formula & symmetry & method & calculated band-gap energy [eV] & measured \\
\hline
monoclinic K2SnF6 & P21/c & DD-r2SCANH with spin-orbit coupling & 12.72 & - \\
Zr2TcH6 & I4/mmm & r²SCAN & 0.00 & - \\
tetragonal LiMgAlF6 & P42nm & HSE06 & 10.09 & - \\
InSiSe3 & P-31m & HSE06 & 1.64 & - \\
hexagonal NaBaP & P63/mmc & HSEsol & 1.20 & - \\
matlockite-type BiOI & - & HSE06 with spin-orbit coupling & 1.89 & band gap 1.7 eV (powder, diffuse-reflectance absorption edge) \\
orthorhombic Ra3BiO3Br3 & Pnma & r2SCAN+rVV10 & 4.01 & - \\
CsGaSe2-mC16 & - & HSE06 & 3.54 & - \\
trigonal CdTiTeO6 & P312 & HSE06 & 3.74 & - \\
CaSiF6 & R-3 & an optimally tuned hybrid & 13.81 & - \\
hexagonal KNa2Zn3Sb3 & P-6m2 & DD-r2SCANH with spin-orbit coupling & 1.30 & - \\
monoclinic FeSbO4 & P21/c & HSE06 & 3.42 & - \\
wolframite-type GaTaO4 & - & HSE06 & 5.17 & band gap 4.61 eV (powder, diffuse reflectance) \\
ScPdCuAu & P4/nmm & r²SCAN & 0.00 & - \\
tetragonal Lu2Sc3Pd5Bi5 & I-4m2 & HSE06 & 0.25 & - \\
cubic K2MgFeH6 & Fm-3m & HSE06 & 3.12 & - \\